Computed values

r²SCAN+SOC run on MoCo3Si4 in R3, Al substituting for Si (next to 6 Co, 1 Mo and 6 Si), 1 in 16 (remark: doubtful: it includes the strain energy of another functional's geometry) finished: ΔE_sub = 0.02 eV
r2SCAN meta-GGA run on ScMoB2 in Amm2, (010) face, 4.9 Å film finished: calculated VBM–CBM gap = 0.00 eV
r2SCAN meta-GGA run on wolframite-type scandium tantalate, Hf incorporated on the Sc sublattice, 1 in 4 (remark: doubtful) finished: ΔE_sub = 1.87 eV
rMS-RPBEl run on DyCd in Pm-3m finished: mean density of states in a window of roughly ±0.2 eV centred on E_F = 4.620 states/eV per atom, mean carrier speed at the Fermi energy = 0.943 10⁵ m/s, spin polarisation near the Fermi level = -82.86 %, maximum site-projected spin moment = 4.525 μ_B
r²SCAN+D3(BJ)-ATM run on Nb6Mo5Ru in Immm finished: volume per atom = 16.4 Å^3/atom
r2SCAN meta-GGA run on Ag3AsSe4 in Pmn21, (100) face, 15.9 Å film finished: calculated VBM–CBM gap = 0.82 eV
DFT (PBEsol) run on Ba3Ca3As4P2 in R32 finished: E_f = -1.07 eV atom⁻¹
r2SCAN meta-GGA run on Rh2Pd13 in P-1, Au incorporated on the Rh sublattice, 1 in 4 (remark: doubtful: a missing or small moment may come from starting with too little spin, or none) finished: net μ_spin per cell = 0.000 μ_B, maximum site-projected spin moment = 0.012 μ_B
mBJ run on Si7CGe6 in R3, Al incorporated on the Si sublattice (site 2 of 3), 1 in 14 finished: calculated width of the largest electronic gap close to E_F = 1.005 eV, calculated HOMO-LUMO gap = 0.000 eV
HSE06 hybrid DFT run on Zr3AuC in Cmcm finished: mean density of states in a window of roughly ±0.4 eV centred on E_F = 0.461 states/eV per atom
MACE-MPA-0 (machine-learned potential) run on Mn2Co4SiGe in P4/mmm finished: energy relative to the composition-weighted average of MnCo2Si and MnCo2Ge in their Fm-3m forms = 1.090 meV atom⁻¹
MACE-MPA-0 (machine-learned potential) run on Rb2SrZn2Se4 in C2/m finished: θ_D from the mean sound velocity = 175.5 K
DFT (PBEsol) run on Sr2Au5Al5 in Pmmm, In incorporated on the Al sublattice (next to 3 Al and 5 Au), 1 in 10 finished: ΔE_sub = 0.41 eV
OFR2 run on MgAu3Cu in C2/c, Pb incorporated on the Mg sublattice, 1 in 6 finished: mean density of states in a window of roughly ±0.4 eV centred on E_F = 0.286 states/eV per atom
r²SCAN+D4 run on GaF3 in Cmcm finished: calculated width of the largest electronic gap close to E_F = 6.292 eV, calculated HOMO-LUMO gap = 6.292 eV [experiment: GaF3 (R-3c): band gap = 9.8 eV]
DFT-LDA run on SrPb4Se4S in Immm (remark: doubtful: it includes the strain energy of another functional's geometry) finished: E_f = -0.95 eV atom⁻¹
DFT (PBEsol) run on lutetium pyrosilicate in P41212, neutral vacancy on the O sublattice (site 2 of 4), 44-atom cell, from the pure elements finished: formation energy E_f = 6.13 eV
SevenNet-l3i5 (machine-learned potential) run on Bi4SO3Te2 in C222 (remark: doubtful: the cell and its end members may not have kept one structure) finished: energy relative to the composition-weighted average of Bi2O2Te and Bi2S2Te in their I4/mmm forms = 66.62 meV atom⁻¹
PET-OMAD-S (machine-learned potential) run on AlGaTeSe4 in I-4 finished: volume per atom = 25.1 Å^3/atom
HSE06 hybrid DFT run on GeBi2Te4 in R-3m finished: calculated width of the largest electronic gap close to E_F = 1.046 eV, calculated HOMO-LUMO gap = 1.046 eV [experiment: band gap = 0.2 eV]
HISS run on Cd4HgSSe4 in Imm2, neutral vacancy on the Se sublattice (site 3 of 4), 30-atom cell finished: calculated width of the largest electronic gap close to E_F = 1.808 eV, calculated HOMO-LUMO gap = 1.808 eV
GAM run on TiTaZnC in R3m finished: mean density of states in a window of roughly ±0.2 eV centred on E_F = 0.609 states/eV per atom, mean carrier speed at the Fermi energy = 3.266 10⁵ m/s
HSE03 run on La2Ir5Ni5 in Pmmm, Co incorporated on the Ir sublattice (next to 4 Ir and 4 Ni), 1 in 10 finished: mean density of states in a window of roughly ±0.4 eV centred on E_F = 0.629 states/eV per atom
DFT-LDA run on RhAg2Zn5 in I4/mmm, (100) surface, 3.9 Å film (remark: doubtful: it includes the strain energy of another functional's geometry) finished: surface energy per unit area = 1.73 J/m²
HSE06 hybrid DFT run on CsScCdCl6 in P312, neutral Cl vacancy, 27-atom cell, from the pure elements (remark: doubtful: the cell's symmetry or starting geometry may have kept it from a lower structure) finished: formation energy E_f = 3.93 eV
BEEF-vdW run on Zr2NiAsP in P63/mmc, (11-20) face, 5.7 Å film finished: mean density of states in a window of roughly ±0.2 eV centred on E_F = 0.651 states/eV per atom
DFT (PBEsol) run on Ir7Pt in Fm-3m, neutral vacancy on the Ir sublattice (next to 10 Ir and 2 Pt), 32-atom cell finished: mean density of states in a window of roughly ±0.4 eV centred on E_F = 1.061 states/eV per atom
PET-OMat-S (machine-learned potential) run on Ni5Si2 in Cccm finished: E_f = -0.45 eV atom⁻¹ [experiment: Ni5Si2 (P321): formation enthalpy = -302 kJ/mol (298 K)]
r2SCAN meta-GGA run on TiGa2F8 in C2/m, (010) face, 6.9 Å film finished: ionization potential (IP) = 7.90 eV
DFT (PBEsol) run on Ta3TiMo5 in Cm finished: E_f = -0.13 eV atom⁻¹
r2SCAN meta-GGA run on barium titanate in C2221, Cs incorporated on the Ba sublattice (site 1 of 2), 1 in 6 finished: cell parameter a = 5.800 Å, unit-cell edge length b = 9.989 Å, c = 14.05 Å, average nearest-neighbor distance at the 12-coordinate dopant site = 2.936 Å, relative change in volume per atom = 1.842 %
r2SCAN meta-GGA run on La2PdZn in P21/m, neutral vacancy on the La sublattice (next to 3 Pd and 4 Zn), 32-atom cell, from the pure elements finished: formation energy E_f = 2.24 eV